Simulation summary

r²SCAN predicts that molybdenum (Mo) (Im-3m, #229) has a DOS near E_F (about ±0.2 eV) of 0.562 states/eV per atom, a Fermi-surface average of v_F of 8.280 10⁵ m/s, a polycrystalline shear modulus in the Voigt-Reuss-Hill approximation of 123.2 GPa, a polycrystalline Young's modulus (Hill) of 321.1 GPa, a single-crystal elastic constant C11 of 487.8 GPa and a single-crystal elastic constant C12 of 164.4 GPa. As measured, it has a shear modulus of 125.1 GPa (ultrasonic interferometry), a Young's modulus of 330 GPa (bcc), a C11 of 460 GPa (bcc, single crystal, 298 K) and a C12 of 176 GPa (bcc). PBE predicts that ZrSi (Cmmm) has an atomic volume of 18 Å3/atom. When ZrSi (Cmcm) is measured, the volume is 17.49 Å³/atom (diffraction).